{"compound": "Rb3TlRe4Te10", "space_group": "R3", "method": "r²SCAN+rVV10", "net spin moment [μ_B/atom]": 0.0}
{"compound": "ZnTeO3", "space_group": "Pbca", "method": "r²SCAN+rVV10", "heat of formation [eV per atom]": -1.4, "experimental value": "formation enthalpy = -717.4 kJ/mol (crystalline)"}
{"compound": "YBeB", "space_group": "P-6m2", "system": "(10-12) face", "method": "r2SCAN", "γ_surf [J/m²]": 1.7}
{"compound": "cubic perovskite SrFeO3", "space_group": "Pm-3m", "method": "r2SCAN", "transparency bandwidth above the lowest plasmon energy [eV]": 0.00, "photon-energy span of the hyperbolic band [eV]": 0.00, "C*": 13, "lightness index L*": 68, "a* (+ red, − green)": -3, "CIELAB yellow-blue coordinate b*": -13}
{"compound": "Ge3TeSe2", "space_group": "Pnma", "system": "temperature: 600, bands: hse06, carriers: electrons, doping: 19", "method": "perturbation theory (r²SCAN)", "ε_∞ used in AMSET": 14.1}
{"compound": "NaTlTe2", "space_group": "I-42d", "method": "r²SCAN+rVV10", "heat of formation [eV per atom]": -0.5}
{"compound": "Cu6MnTaS8", "space_group": "P-4m2", "method": "r2SCAN", "remark": "without scattering by spins", "κ_L along a at 300 K (BTE, r2SCAN) [W/mK]": 5.21, "κ_L along b at 300 K (r2SCAN, phonon BTE) [W/mK]": 5.21, "lattice thermal conductivity along the c axis at 300 K (BTE, r2SCAN) [W/mK]": 5.48, "isotropic average of the lattice thermal conductivity tensor at 300 K without isotopic disorder (phonon Boltzmann equation, r2SCAN meta-GGA) [W/mK]": 5.34, "lattice contribution to the thermal conductivity at 300 K, maximized over direction (Boltzmann equation, r2SCAN functional) [W/mK]": 5.48}
{"compound": "B8 MgTe", "method": "HSEsol", "net spin moment [μ_B/atom]": 0.0}
{"compound": "Ba3Y2O6", "space_group": "I4/mmm", "method": "r²SCAN, of the electrons alone, at long wavelengths", "optical birefringence": 0.067, "RI": 1.965}
{"compound": "CuIrO2", "space_group": "R-3m", "method": "r2SCAN", "net spin moment [μ_B/atom]": 0.0}
{"compound": "Y2GeI2", "space_group": "R-3m", "system": "temperature: 300", "method": "r²SCAN+D4", "lattice thermal conductivity along the c axis at 300 K (BTE, r2SCAN) [W/mK]": 0.69}
{"compound": "BaLa2Si2S2", "space_group": "R-3m", "system": "(10-14) face", "method": "r2SCAN", "γ_surf [J/m²]": 0.6}
{"compound": "SiTe2O8", "space_group": "C2", "system": "(001) face", "method": "r2SCAN", "γ_surf [J/m²]": 1.4}
{"compound": "BiNbO4", "space_group": "C2/c", "method": "HSE06", "calculated minimum direct band gap [eV]": 3.81, "calculated band-gap energy (incl. SOC) [eV]": 3.42, "experimental value": "BiNbO4 (P-1): band gap = 3.36 eV (powder, diffuse reflectance); BiNbO4 (phase not stated): band gap = 3.5 eV"}
{"compound": "CsPtTe", "space_group": "Pnma", "method": "r2SCAN", "volumetric mass density [g/cc]": 6.96, "energy above the convex hull of competing phases [meV/atom]": 88, "E_coh per atom [eV per atom]": 3.61, "density of states at the Fermi level [per eV per atom]": 0.73}
{"compound": "MoO2F2", "space_group": "R3c", "system": "(01-12) surface", "method": "r2SCAN", "γ_surf [J/m²]": 0.2}